Within HSE06, trigonal Ga2Al4O9 (P-3c1, No. 165) (temperature: 300) is found to have a lattice thermal conductivity along c at 300 K by the Boltzmann equation in HSE06 of 17.13 W/(m K). Within HSE06, zinc blende GeSi (F-43m, No. 216) (temperature: 300) is found to have a lattice thermal conductivity along c at 300 K by the Boltzmann equation in HSE06 of 135.99 W/(m K) and a rise in the lattice thermal conductivity in HSE06 at 300 K with one isotope of each element of 49.9 %. tetragonal Be2H2Se (I-42d, No. 122) (temperature: 300, grain: 20) was studied in HSE06, where its lattice thermal conductivity along c at 300 K by the Boltzmann equation in HSE06 equals 29.86 W/(m K). Within HSE06, tetragonal Be2SiO4 (I-42d, No. 122) (temperature: 300) is found to have a lattice thermal conductivity along c at 300 K by the Boltzmann equation in HSE06 of 83.61 W/(m K). AgAlSi2As4 (I-4) (temperature: 300, grain: 50) was studied in HSE06, where its lattice thermal conductivity along c at 300 K by the Boltzmann equation in HSE06 equals 10.83 W/(m K) and its share of the lattice thermal conductivity in HSE06 at 300 K that is left in grains of 50 nm equals 31 %. monoclinic InVO4 (P2_1/m, No. 11) (temperature: 300) was studied in HSE06, where its lattice thermal conductivity along c at 300 K by the Boltzmann equation in HSE06 equals 3.96 W/(m K). Within HSE06, alumotantite (AlTaO4) (temperature: 300) is found to have a lattice thermal conductivity along c at 300 K by the Boltzmann equation in HSE06 of 12.38 W/(m K). Experiment gives AlTaO4 (C2/m) a thermal conductivity of 3.9 W/(m K) (polycrystal, 94.5% dense, 298 K, laser flash with DSC heat capacity). Within HSE06, calcite-type AlBO3 (temperature: 300) is found to have a lattice thermal conductivity along c at 300 K by the Boltzmann equation in HSE06 of 40.64 W/(m K). brownmillerite Sr2ScGaO5 (temperature: 300) was studied in HSE06, where its lattice thermal conductivity along c at 300 K by the Boltzmann equation in HSE06 equals 3.00 W/(m K). Within HSE06, Sn2Ge (P42/ncm) (temperature: 300) is found to have a lattice thermal conductivity along c at 300 K by the Boltzmann equation in HSE06 of 15.18 W/(m K). delafossite CuAlO2 (R-3m) (temperature: 300, grain: 20) was studied in HSE06, where its lattice thermal conductivity along c at 300 K by the Boltzmann equation in HSE06 equals 76.60 W/(m K). In experiments on it, the thermal conductivity is 3.5 W/(m K) (delafossite, 298 K). Within HSE06, hexagonal AuGaO2 (P6_3/mmc, No. 194) (temperature: 300) is found to have a lattice thermal conductivity along c at 300 K by the Boltzmann equation in HSE06 of 31.43 W/(m K).